DFT results

Formula; Space group; Case; experiment; Theory; Remark; Calculated band-gap energy [eV]
rhombohedral BTO; -; -0.8% uniaxial strain parallel to [0001]; unstrained BaTiO3 (tetragonal, P4mm): band gap = 3.3 eV; r2SCANh; -; 3.45
NaCl-type magnesium telluride; -; -; MgTe (phase not stated): band gap = 3.49 eV; GW (G0W0 from PBE); -; 1.24
tetragonal Ca4PBiO; I4mm, No. 107; (100) plane strained biaxially by +1%; -; SCAN; -; 1.30
cubic barium zirconate; -; -; band gap = 5.33 eV (cubic perovskite); GW (G0W0 from PBEsol); -; 4.68
orthorhombic TaNbP2; Imm2, No. 44; (100) plane strained biaxially by +3%; -; revPBE; -; 0.00
trigonal PbAl2SnO6; P-3m1, No. 164; -; -; MS2; -; 0.00
tetragonal PbSnO2Te; I4mm, No. 107; -; -; LDA; -; 0.00
orthorhombic lithium magnesium nitride; Pnma, No. 62; (100) plane strained biaxially by -4.5%; unstrained LiMgN (alloy, Fm-3m): band gap = 3.2 eV (photoacoustic spectroscopy); PBE0@PBE; -; 3.96
cubic lead metagermanate; Pm-3m, No. 221; +1% uniaxial strain parallel to [001]; PbGeO3 (phase not stated): optical gap = 3.94 eV (powder, nanostructure, flower-like microstructures of nanorods 100-300 nm wide, optical absorption edge); SCAN; doubtful: so small a gap may close between the k-points; 0.06
NaLiAl2O4; Pc; +2% biaxial strain in the (100) plane, other dimensions held; -; HSE06@PBE; -; 5.47
rhombohedral gallium antimonide; R-3m, No. 166; P = 2 GPa; GaSb (zinc blende, F-43m) at ambient pressure: band gap = 0.81 eV (0 K, temperature-dependent photoluminescence); HSE; -; 0.58
gallium telluride; -; two-dimensional (2D) nanosheet, biaxial strain ε_∥ = +3%; -; r²SCAN; -; 1.51